Computed values

Crystal, Symmetry, Case, Functional, Remark, Result, measured
HfZrRh2Sb2, R3m, -, HSEsol, -, calculated minimum direct band gap 2.082 eV, -
monoclinic Rb2CsKAg4S4, "C2/m, monoclinic", ε_biax = +1% in the (100) plane, r2SCAN meta-GGA, -, calculated minimum direct band gap 0.799 eV, -
PbSi5C6, P31m, -, MS2, -, calculated minimum direct band gap 2.858 eV, -
rhombohedral Sr2AuN, "R-3m, rhombohedral", -, PBEsol+D3, -, calculated minimum direct band gap 0.487 eV, -
orthorhombic Ag2GeTe2Se, "Cmc21, orthorhombic", at the lattice parameters of Ag2GeTe2S, HSEsol, -, calculated minimum direct band gap 0.931 eV, -
wurtzite ZnTe, "P63mc, hexagonal", shear strain of +1.12% between the [0001] and [1-100] directions, HSE06 hybrid DFT, -, calculated minimum direct band gap 2.263 eV, "ZnTe (P63mc): band gap = 2.3 eV (nanostructure, micro-photoluminescence of single nanowires at room temperature)"
trigonal CsScBiH, "P3m1, trigonal", -, r2SCAN meta-GGA, -, calculated minimum direct band gap 1.977 eV, -
rhombohedral CdTlPSe, "R3m, rhombohedral", at the lattice parameters of CdInPSe, B3PW91, -, calculated minimum direct band gap 0.710 eV, -
monoclinic Hf2PtSe3STe2, "Cm, monoclinic", ε_biax = +1% in the (001) plane, HSE06+D3(BJ), -, calculated minimum direct band gap 1.060 eV, -
orthorhombic ordered In0.5Ga0.5P, "Pmc21, orthorhombic", -, r2SCAN meta-GGA, -, calculated minimum direct band gap 1.419 eV, "In0.5Ga0.5P (alloy, F-43m): band gap = 1.9 eV (298 K, direct, disordered, lattice-matched to GaAs, spectroscopic ellipsometry)"
tetragonal ordered In0.8Al0.2N, "I-4m2, tetragonal", -, HSE06 hybrid DFT, -, calculated minimum direct band gap 1.065 eV, -
tetragonal ordered Hg0.8Zn0.2S, "I-4m2, tetragonal", at the lattice parameters of Cd4ZnS5, HSE06 hybrid DFT, -, calculated minimum direct band gap 0.838 eV, -
orthorhombic Cu2CdSiSe4, "Pmn21, orthorhombic", shear strain of +2.25% between the [100] and [001] directions, TASK, -, calculated minimum direct band gap 1.397 eV, -
orthorhombic BaCaCdAs2, "Cmc21, orthorhombic", at the lattice parameters of BaCaCdSb2, r2SCAN meta-GGA, -, calculated minimum direct band gap 0.661 eV, -
orthorhombic Cd3Hg2S2Te3, "Imm2, orthorhombic", -, HSE06 hybrid DFT, -, calculated minimum direct band gap 0.628 eV; directionally averaged hole effective mass (harmonic mean) 0.369 m_0, -
monoclinic Li2SnI4, "C2/m, monoclinic", -, r2SCAN meta-GGA, -, calculated minimum direct band gap 2.850 eV, -
tetragonal AuAlSe2, "P-4m2, tetragonal", -, MS2, -, calculated minimum direct band gap 0.170 eV, -
monoclinic ordered Ga0.25Al0.75As, "Pm, monoclinic", -, WC, -, calculated minimum direct band gap 1.080 eV, "Ga0.25Al0.75As (alloy, F-43m): smallest direct gap = 2.42 eV (300 K, Schottky barrier photoresponse)"
tetragonal KCd2InSe4, "I-42m, tetragonal", ε_biax = +1% in the (001) plane, rSCAN, -, calculated minimum direct band gap 0.938 eV, -
zinc-blende BeS, -, ε_biax = -1% in the (110) plane, HSE06 hybrid DFT, -, calculated minimum direct band gap 6.816 eV, -
cubic ZrMnCoGe, "F-43m, cubic", ε_biax = -1.5% in the (001) plane, B3LYP+SOC, -, calculated minimum direct band gap 1.683 eV; energy difference ΔE with respect to the unstrained lattice 7.082 meV/atom; average of the two in-plane principal stresses (tension taken as positive) -5.537 GPa, -
triclinic In2AlGaSe4, "P1, triclinic", ε_biax = -0.8% in the (001) plane, HSE06 hybrid DFT, -, calculated minimum direct band gap 1.290 eV, -
rhombohedral CuGePS, "R3m, rhombohedral", shear strain of +1.12% between the [1-100] and [11-20] directions, HISS, doubtful, calculated minimum direct band gap 1.154 eV, -
InGaS2, P21/m, +0.8% biaxial strain in the (010) plane, r2SCAN meta-GGA, -, calculated minimum direct band gap 1.600 eV, -
tetragonal Ag2TeI4, "I4/m, tetragonal", -, HSE06 hybrid DFT, -, calculated minimum direct band gap 2.405 eV, -
tetragonal ordered Ga0.75Al0.25N, "I-42m, tetragonal", -, DD-RSH-CAM, -, calculated minimum direct band gap 4.085 eV, "Ga0.75Al0.25N (alloy, P63mc): band gap = 3.95 eV (film, 106 nm, 300 K, spectroscopic ellipsometry)"
orthorhombic Ga5P2As2Sb, "Imm2, orthorhombic", -, B3LYP, -, calculated minimum direct band gap 1.534 eV, -
monoclinic Ba2CN2Cl2, "C2/m, monoclinic", -, TPSSh, -, calculated minimum direct band gap 5.223 eV, -
NaAlS2, P-3m1, -, HSE12, -, calculated minimum direct band gap 4.593 eV, -
trigonal ordered Ga0.5Al0.5N, "P3m1, trigonal", under 6 GPa pressure, HSE06@PBE, -, calculated minimum direct band gap 4.469 eV, -
trigonal Pb3S2Se, "P-3m1, trigonal", -, rMGGAC, -, calculated minimum direct band gap 0.608 eV, -
tetragonal CdIn2Te4, "I4/m, tetragonal", -, r2SCAN meta-GGA, -, calculated minimum direct band gap 0.874 eV, CdIn2Te4 (I-4): smallest direct gap = 1.25 eV